* Sn2CrTe6 in C2/m: r2SCAN+rVV10 density of states within about 0.2 eV of the Fermi level 0.521 states/eV per atom, spin polarisation near the Fermi level 4.99 %, largest spin moment on one atom 3.224 μB
* orthorhombic Hf4TiAl3 in Fmmm: optPBE-vdW density of states within about 0.2 eV of the Fermi level 1.072 states/eV per atom
* tetragonal CsK2RhO2 in I4/mmm, +2% biaxial strain parallel to (001): SCAN+rVV10 largest spin moment on one atom 1.384 μB
* orthorhombic Ba2ScBiZr2O9 in Cmmm: MACE-MPA-0 (machine-learned potential) formation energy -2.97 eV per atom
* scheelite-type KTcO4: HSE06 theoretical smallest direct gap 4.791 eV
* 2H-ZnSe, [1-100] axis strained uniaxially by -1.5%: r2SCAN hole mass (harmonic mean over directions) 0.352 m_e, energy relative to the unstrained cell 1.288 meV/atom, uniaxial stress, positive in tension -1.203 GPa [experimental value: unstrained ZnSe (zincblende, F-43m): hole mass 0.6 m_e]
* Na2CuF4 in P21/c, +2.4% biaxial strain in the (010) plane, other dimensions held: r2SCAN mean distance to the nearest neighbour 2.029 Å, shortest distance from F to its first shell of neighbours 1.905 Å, longest distance from F to its first shell of neighbours 1.945 Å
* rhombohedral Mn3Fe2Ni2 in R3m: MEAM (force field) shear modulus (Hill average) 52.93 GPa, Young's modulus (Hill average) 143.0 GPa, elastic constant C11 252.1 GPa, elastic constant C12 124.1 GPa, elastic constant C13 107.7 GPa, elastic constant C33 256.0 GPa
* MoCuAl2 in P4/mmm, -1.2% biaxial strain in the (100) plane: rSCAN density of states within about 0.2 eV of the Fermi level 0.616 states/eV per atom, mean Fermi velocity 3.434 10⁵ m/s, energy relative to the unstrained cell 2.546 meV/atom, mean in-plane stress, positive in tension -2.509 GPa
* α-NbPt3, +0.5% biaxial strain parallel to (001): r2SCAN density of states within about 0.2 eV of the Fermi level 0.559 states/eV per atom, energy relative to the unstrained cell 1.039 meV/atom, mean in-plane stress, positive in tension 2.191 GPa
* BaLa2Ir in R-3m, -0.5% biaxial strain in the (0001) plane: r2SCAN density of states within about 0.2 eV of the Fermi level 0.881 states/eV per atom, energy relative to the unstrained cell 0.450 meV/atom, mean in-plane stress, positive in tension -0.309 GPa
* rhombohedral NiPbF6 in R-3: SCAN net magnetic moment 0.25 μB per atom
* tetragonal Cs2MoBr5I in I4mm, -0.75% biaxial strain parallel to (001): PBEsol strain normal to the (001) plane 0.918 %
* monoclinic GeTe2 in P21/c: rev-vdW-DF2 density of states within about 0.4 eV of the Fermi level 0.319 states/eV per atom
* triclinic C18H14O2Se2 in P-1, +1.5% biaxial strain parallel to (001): rVV10 (remark: doubtful) mean electron effective mass 1.02 electron masses
* hexagonal Ba5Ga5Sn in P-6m2: HSEsol+SOC density of states within about 0.4 eV of the Fermi level 0.304 states/eV per atom
* rhombohedral MnCo4In3 in R-3m: r2SCAN (remark: doubtful) volume 14.3 Å³ per atom
* tetragonal CSe2 in P42/mnm, under 3 GPa pressure: LDA volume 22.1 Å³ per atom
* tetragonal NbAs in I41md: r2SCAN+D3(BJ)-ATM+SOC volume 17.4 Å³ per atom [experimental value: volume 17.39 Å³/atom (diffraction)]
* monoclinic Hg3HfSe2Br6 in P21/c: r2SCAN theoretical band gap 2.58 eV
* monoclinic ZrTi2PtSi4 in Pm, -0.8% biaxial strain parallel to (001): r2SCAN longest distance from Ti to its first shell of neighbours 2.812 Å, strain normal to the (001) plane 1.058 %
* monoclinic HfTiSSe3 in Pm, strained +3% in shear between [010] and [100]: OFR2 density of states within about 0.2 eV of the Fermi level 0.081 states/eV per atom
* monoclinic Sn3Si3C4Ge2 in Cm, +1.6% biaxial (001) strain at constant perpendicular cell length: LDA density of states within about 0.4 eV of the Fermi level 0.122 states/eV per atom
* IrGa2O6 in Pnnm, +2% uniaxial strain along [100], other dimensions held: MACE-MPA-0 (machine-learned potential) energy relative to the unstrained cell 1.017 meV/atom, uniaxial stress, positive in tension 1.455 GPa